{"compound": "alpha-quartz silica", "method": "r²SCAN", "volume per atom [Å³ per atom]": 12.7, "lab value": "volume 12.62 Å³/atom (diffraction)"}
{"compound": "MnP-type cobalt arsenide", "system": "(001) in-plane biaxial strain of -1.5%", "method": "GGA-PBE", "unit-cell parameter a [Å]": 5.186, "unit-cell parameter b [Å]": 3.442, "lattice constant c [Å]": 5.957, "theoretical density [g/cm3]": 8.362, "mean NN distance [Å]": 2.309, "minimum first-shell coordination distance d_min of As [Å]": 2.309, "lab value": "CoAs (Pnma): a = 5.286, b = 3.488, c = 5.867 Å (diffraction, on the paper's own axes); unstrained CoAs (orthorhombic, Pnma): density 8.22 g/cm³ (298 K)"}
{"compound": "tetragonal zirconium oxysulfide", "space_group": "P4/nmm", "system": "(001) in-plane biaxial strain of +0.75%", "method": "GGA-PBE", "remark": "doubtful", "ε_s": 23.9}
{"compound": "Pr₂Cu₉Mn₃As₇", "space_group": "Pm", "method": "GGA-PBE", "volume per atom [Å³ per atom]": 16.3, "lab value": "Pr2Cu9Mn3As7 (P-6): volume 16.13 Å³/atom (173 K, diffraction)"}
{"compound": "PbCaZr2O6", "space_group": "P4/mmm", "method": "GGA-PBE", "remark": "doubtful", "harmonic mean of the directional hole effective masses [m_e]": 1.627}
{"compound": "ZB indium phosphide", "system": "(001) in-plane biaxial strain of -1%", "method": "PET-OMat-S+D3(BJ) (machine-learned potential)", "remark": "without LO-TO splitting", "highest phonon wavenumber at q = 0 (without LO–TO splitting) [cm-1]": 302, "lab value": "unstrained InP (zinc blende, F-43m): highest zone-centre phonon 305 cm⁻¹ (single crystal, 300 K, Raman scattering)"}
{"compound": "SnSiGe₂O₈", "space_group": "P2/m", "system": "+2.25% [001]/[010] shear strain", "method": "LDA", "computed band gap [eV]": 2.06}
{"compound": "In₂Ga₃AuBi₆", "space_group": "P3m1", "method": "LDA", "theoretical density [g/cm3]": 8.071, "mean NN distance [Å]": 2.735, "unit-cell parameter a [Å]": 4.481, "lattice constant c [Å]": 22.36, "⟨d⟩ from the Bi site to its 4 NNs [Å]": 2.763}
{"compound": "magnesium metavanadate", "space_group": "C2/m", "system": "uniaxially strained by -1.6% along [100]", "method": "GGA-PBEsol", "longest Mg–X distance (X = first-shell neighbor) [Å]": 2.190, "mean lateral strain ε_lat [%]": 0.041}
{"compound": "Ge₂SiC", "space_group": "P6̄m2", "system": "pressurized to 4 GPa", "method": "LDA", "volume per atom [Å³ per atom]": 16.2}
{"compound": "Ga2SiO5", "space_group": "Pnnm", "system": "-0.5% biaxial strain in the (010) plane", "method": "HSE06@PBE", "computed band gap [eV]": 5.03}
{"compound": "ZrMoSiGe", "space_group": "Pmmm", "system": "pressurized to 12 GPa", "method": "GGA-PBE", "DOS within ~0.2 eV of E_F [states/eV per atom]": 0.535, "mean Fermi velocity ⟨v_F⟩ [10⁵ m/s]": 5.588}